Calculated properties

| formula | symmetry | system | method | remark | result | lab value |
|---|---|---|---|---|---|---|
| ordered TiS1.25Te0.75 | P3m1 | at the lattice parameters of Sn4S5Te3 | optB88-vdW | - | average DOS within approximately ±0.4 eV of the Fermi level 0.838 states/eV per atom | - |
| BaSnN2 | I-42d | - | HSE06 | - | ρ 6.400 g/cm3; mean nearest-neighbour distance 2.239 Å; a 6.087 Å; cell parameter along the c axis 7.956 Å; mean distance between the barium site and the 4 closest atoms 2.739 Å | - |
| half-Heusler YPdSb | - | under biaxial strain of -3.6% in the (001) plane, other dimensions fixed | PBEsol | - | strain-induced change in total energy 48.20 meV/atom; mean in-plane stress σ_∥ (positive = tensile) -10.07 GPa | - |
| FeZn2 | Cmcm | - | r2SCAN | - | net magnetization 0.84 μB per atom | - |
| Ba2MgF6 | I4/mmm | - | OFR2 | - | ΔH_f -3.78 eV atom⁻¹ | - |
| ordered Hf2.5Ti0.5MoGa2 | Cm | - | SevenNet-0 (machine-learned potential) | - | average volume per atom 18.0 Å³/atom | - |
| Cu2HgBrCl2I | P1 | +1.6% biaxial strain in the (001) plane | HSE06 | - | longest Cl bond length in the first coordination shell 2.350 Å; perpendicular strain ε_⊥ along the (001) normal -2.029 % | - |
| ordered Al0.6Ga0.4As | Imm2 | - | PBE0 | - | average volume per atom 22.9 Å³/atom | - |
| Ti3Ta3C4N2 | P4mm | - | SG4 | - | average volume per atom 10.3 Å³/atom | - |
| TiAgCu | I4mm | - | r2SCAN | - | minimum optical phonon frequency ω_min at the Γ point (imaginary modes negative) 168.5 cm-1 | - |
| KAuSe2O8 | P-1 | - | r2SCAN | doubtful: the cell's symmetry or starting geometry may have kept it from a lower structure | average high-frequency dielectric constant 2.937 | - |
| Y6InAgZn4 | I4/mmm | - | PBEsol | - | v_L (polycrystal) 4.226 km s⁻¹; polycrystalline transverse sound velocity 2.291 km s⁻¹; Debye characteristic temperature from elastic data 268.8 K | - |
| KNaTeBr6 | P312 | uniaxial strain ∥ [11-20]: -0.5% | PET-OMat-S (machine-learned potential) | - | strain-induced change in total energy 0.024 meV/atom; longitudinal stress in uniaxial tension (+) or compression (−) -0.043 GPa | - |
| Ge2SnS2Se4 | P3m1 | - | rev-vdW-DF2 | - | average volume per atom 23.3 Å³/atom | - |
| SrN6 | Fddd | under an applied pressure of 2.5 GPa | PET-MAD-S 1.6 (machine-learned potential) | without LO-TO splitting | maximum zone-center phonon frequency (no LO-TO splitting) 2191 cm-1 | - |
| palladium | Fm-3m | - | PBEsol | - | average DOS within approximately ±0.2 eV of the Fermi level 2.200 states/eV per atom; avg. Fermi velocity v_F 2.977 10⁵ m/s; Drude plasma energy ħω_p averaged over directions 7.451 eV; (ρλ)_avg over directions 4.072 10⁻¹⁶ Ω m² | plasma energy 5.46 eV (Drude fit by eye to infrared optical constants) |
| ordered Cs0.5Rb0.5AuO2 | Amm2 | under an applied pressure of 1 GPa | DD-r2SCANH | - | calculated minimum direct band gap 5.302 eV | - |
| lutetium phosphate | P4/nbm | - | r2SCAN+D3(BJ) | - | calculated band-gap energy 5.08 eV | LuPO4 (I41/amd): band gap 8.27 eV (approximate) |
| Zr6Ta3IrRh2 | Cmmm | - | PET-MAD-S 1.6 (machine-learned potential) | - | ΔH_f -0.39 eV atom⁻¹ | - |
| ZnTlAlSe3Te | P1 | - | GW (G₀W₀@r2SCAN) | - | calculated minimum direct band gap 1.580 eV | - |
| CdHOF | Pmn21 | - | r2SCAN+D3(BJ) | - | average high-frequency dielectric constant 2.889; orientationally averaged refractive index in the long-wavelength limit 1.700 | - |
| ZrRuCoP2 | I-4m2 | - | PET-OMat-S (machine-learned potential) | - | minimum optical phonon frequency ω_min at the Γ point (imaginary modes negative) 107.2 cm-1 | - |
| ScYPt2 | P4/mmm | - | PBEsol | - | ΔH_f -1.18 eV atom⁻¹ | - |
| WTi2S5Te | P3m1 | at the lattice parameters of WMo2S5Te | rVV10 | - | net magnetization 0.06 μB per atom | - |